First-principles data

At the rev-vdW-DF2 level, hexagonal IrRu$_{3}$ [P6$_{3}$/mmc] shows a DOS within ~0.4 eV of E$_{F}$ of 0.864 states/eV per atom.
According to DFT (PBEsol), hexagonal AgCeGe [P6$_{3}$mc] has an E$_{f}$ of -0.49 eV/atom.
At the r2SCAN meta-GGA level, tetragonal Ni$_{2}$Co$_{2}$ZrMg [P-4m2] (2/2 superlattice) shows a DOS within ~0.4 eV of E$_{F}$ of 0.716 states/eV per atom, a degree of spin polarisation around E$_{F}$ of -26.87 % and a maximum site-projected spin moment of 1.595 μ_B.
According to r2SCAN meta-GGA, monoclinic Zr$_{6}$Si$_{2}$BC [C2/m] (1/1 superlattice) has an E$_{f}$ of -0.80 eV/atom.
Measurements on KCl (Fm-3m) find a volume of 31.08 Å³/atom (298 K, diffraction). According to SCAN+rVV10, rock-salt muriate of potash has a mean atomic volume of 30.1 Å3/atom.
According to r2SCAN meta-GGA, LiCoIrSi [P3m1] (3 + 3 superlattice) has a Debye temperature (elastic) of 515.9 K.
According to DFT (PBEsol), orthorhombic AlMoVNb [Ama2] (remark: doubtful: the average over energy may be far from the value at the Fermi level itself, and can even change the other way) has a DOS within ~0.4 eV of E$_{F}$ of 1.130 states/eV per atom.
According to vdW-DF-cx, monoclinic MgAgCa$_{2}$ [P2$_{1}$/m] has a mean atomic volume of 28.2 Å3/atom.
At the DFT (PBEsol) level, FePtCo2Mn8 [Pm] (remark: doubtful) shows a lattice constant a of 4.328 Å, a cell length b of 5.012 Å, a c-axis lattice parameter of 6.110 Å, a theoretical density of 10.13 g/cc, a mean nearest-neighbour (NN) spacing of 2.431 Å and a conventional-cell β of 90.52 deg.
At the DFT-LDA level, rhombohedral Mo$_{2}$Nb$_{2}$C$_{3}$ [R3m] (4/4 superlattice) shows an E$_{f}$ of -0.33 eV/atom.
According to r2SCAN+D3(BJ)-ATM, tetragonal VTa$_{2}$ [P4/mmm] has a mean atomic volume of 16.4 Å3/atom.
At the r2SCAN meta-GGA level, PtRhCo8 [P4/m] (1 + 1 superlattice) shows a magnetic moment of 1.61 μB/atom.
According to DFT-LDA, cubic Sn$_{2}$Ir [Fm-3m] has a DOS within ~0.4 eV of E$_{F}$ of 0.420 states/eV per atom.
At the HSE06 hybrid DFT level, tetragonal ReLaCs$_{2}$N$_{4}$ [I-4] shows a theoretical E$_{gap}$ of 2.81 eV.
At the rev-vdW-DF2 level, monoclinic AlInSc$_{2}$N$_{4}$ [Pm] (remark: doubtful: it includes the strain energy of another functional's geometry) shows an E$_{f}$ of -1.28 eV/atom.
According to DFT (PBEsol), tetragonal Zn$_{2}$SeS [P-4m2] (2/2 superlattice) has a mean atomic volume of 20.7 Å3/atom.
At the HSE06 hybrid DFT level, Rb2ZrI3Br3 [R3m] (1 + 1 superlattice) shows a theoretical density of 3.934 g/cc, a mean nearest-neighbour (NN) spacing of 3.000 Å, a lattice constant a of 8.135 Å, a c-axis lattice parameter of 19.50 Å, a mean nearest-neighbor distance d$_{NN}$(I) of 2.878 Å and a mean nearest-neighbor distance d$_{NN}$(Br) of 2.606 Å.
At the optB88-vdW level, tetragonal CdAs$_{2}$ (cadmium diarsenide) [I4$_{1}$22] shows a mean atomic volume of 26.5 Å3/atom.
According to PET-MAD-S 1.6 (machine-learned potential), InGaV2O8 [P-1] (2 + 2 superlattice) has a mean atomic volume of 10.5 Å3/atom.
In the lab, ZrS (P4/nmm) shows a volume of 19.88 Å³/atom (diffraction). At the GFN1-xTB (tight binding) level, hexagonal ZrS (zirconium monosulfide) [P6$_{3}$/mmc] shows a mean atomic volume of 19.9 Å3/atom.
At the DFT (PBEsol) level, Fe2Ni5Pd5 [Pmma] (2 + 2 superlattice) shows a DOS within ~0.4 eV of E$_{F}$ of 1.010 states/eV per atom, a degree of spin polarisation around E$_{F}$ of -52.05 % and a maximum site-projected spin moment of 3.096 μ_B.
According to r2SCAN-L, trigonal MoCrP$_{2}$ [P-3m1] (3/3 superlattice) has a mean atomic volume of 13.5 Å3/atom.
According to r2SCAN meta-GGA, tetragonal Cu$_{3}$MgBa$_{2}$P$_{4}$ [P-4m2] has a mean atomic volume of 19.2 Å3/atom.
According to DFT (PBEsol), Ag4SbBi [F-43m] has a DOS within ~0.4 eV of E$_{F}$ of 0.354 states/eV per atom.
According to r2SCAN+D3(BJ), a two-dimensional structure of ZnPbSeTe has a theoretical E$_{gap}$ of 1.60 eV.
At the PET-MAD-S 1.6 (machine-learned potential) level, LaSc2Si [Cmcm] shows a Debye temperature (elastic) of 288.0 K.
At the r2SCAN meta-GGA level, TaTi [Pm-3m] (1 + 1 superlattice) shows a theoretical density of 10.91 g/cc, a mean nearest-neighbour (NN) spacing of 2.828 Å, a lattice constant a of 3.266 Å, an average distance from Ta to its 8 nearest neighbors of 2.828 Å and an average distance from Ti to its 8 nearest neighbors of 2.828 Å.
At the LMBJ level, trigonal MgCaSrH$_{6}$ [P3m1] (1/1 superlattice) shows a m$_{h}$* (harmonic average over directions) of 0.681 mₑ.
At the r2SCAN+rVV10 level, a sheet of SnZnS2 (two layers, turned 180°, S over a hollow) shows a DOS within ~0.2 eV of E$_{F}$ of 0.263 states/eV per atom and a binding energy per unit area between the two layers of 0.353 J m-2.
According to BEEF-vdW, tetragonal NiZr$_{4}$ [I4/m] has a mean atomic volume of 20.5 Å3/atom.
According to DFT-LDA, orthorhombic MoAsP [Pmc2$_{1}$] (1/1 superlattice) has a DOS within ~0.4 eV of E$_{F}$ of 0.233 states/eV per atom.
According to MEAM (force field), hexagonal NiCoMn$_{6}$ [P-6m2] (1/1 superlattice) has a bulk elastic modulus of 150 GPa.